Formula & Space group & Method & Result & experiment \\
\hline
CoCl2 & Pa-3 & hybrid DFT (HSE06) & theoretical smallest direct band-gap energy E$_{g}$,dir 3.73 eV & CoCl2 (R-3m): optical gap 3.35 eV (single crystal, charge-transfer absorption edge) \\
GaTaO4 & Cmmm & DFT (PBEsol) & magnetic moment per atom 0.00 μB/atom & - \\
NaInSeS & R3m & hybrid DFT (HSE06) & theoretical smallest direct band-gap energy E$_{g}$,dir 2.26 eV & - \\
ordered CdBr$_{0.75}$Cl$_{1.25}$ & P$\bar{3}$m1 & HSEsol & theoretical smallest direct band-gap energy E$_{g}$,dir 4.40 eV; density 4.23 g/cm³; formation energy with respect to competing phases 2 meV atom⁻¹ & - \\
spinel CoNi$_{2}$O$_{4}$ & Fd$\bar{3}$m & r²SCAN linear response & magnon bandwidth from linear-response theory 313 meV; linear-response Curie–Weiss temperature Θ$_{CW}$ 1304 K; D$_{sw}$ (linear response) 1199 meV Å²; Curie temperature T$_{C}$ in the mean-field approximation (linear-response method) 1304 K & - \\
Pt2HfO6 & P-31m & r²SCAN+rVV10 & density 10.88 g/cm³; formation energy with respect to competing phases 75 meV atom⁻¹; crystal binding energy relative to isolated atoms 5.66 eV/atom & - \\
Fe1 O2 Tl1 & R3, no. 146 & r²SCAN+U & density 6.65 g/cm³; formation energy with respect to competing phases 44 meV atom⁻¹ & - \\
ordered K$_{0.5}$Na$_{0.5}$Cu$_{2}$P & R3m & hybrid DFT (HSE06) & theoretical bandgap 1.56 eV & - \\